Computed values

According to MACE-MPA-0 (machine-learned potential), cubic CrGa (P213, No. 198) (remark: not the ground state) has a volume of 14.5 Å³ per atom. Experimentally, CrGa (R-3m) has a volume of 13.78 Å³/atom (diffraction). According to PET-OMat-S (machine-learned potential), cubic manganese monosilicide (MnSi) (Pm-3m, No. 221) has a volume of 11.0 Å³ per atom. Experimentally, MnSi (P213) has a volume of 11.82 Å³/atom (diffraction). According to r2SCAN+D3(BJ), orthorhombic Ti3Sn (-1.5% biaxial strain parallel to (001)) has a volume of 17.1 Å³ per atom. According to MS-PBEl, monoclinic Ag4Sn (C2/m, No. 12) has a volume of 18.2 Å³ per atom. According to DFT-LDA, orthorhombic MoTiSe4 (Cmmm, No. 65) has a volume of 21.4 Å³ per atom. At the GGA-PBEsol level, orthorhombic Au3B2 (Imma, No. 74) shows a volume of 13.9 Å³ per atom. According to SevenNet-l3i5 (machine-learned potential), tetragonal Ca2FeO3Cl (P4/nmm, No. 129) (+1% biaxial strain parallel to (001)) has a volume of 15.1 Å³ per atom. As measured, unstrained Ca2FeO3Cl (P4/nmm) has a volume of 14.44 Å³/atom (diffraction). At the MACE-MPA-0 (machine-learned potential) level, A15 Cr3Pt (pressure: 2.5 GPa) shows a volume of 12.8 Å³ per atom. Experiment gives Cr3Pt (Pm-3n) at ambient pressure a volume of 13.03 Å³/atom (diffraction).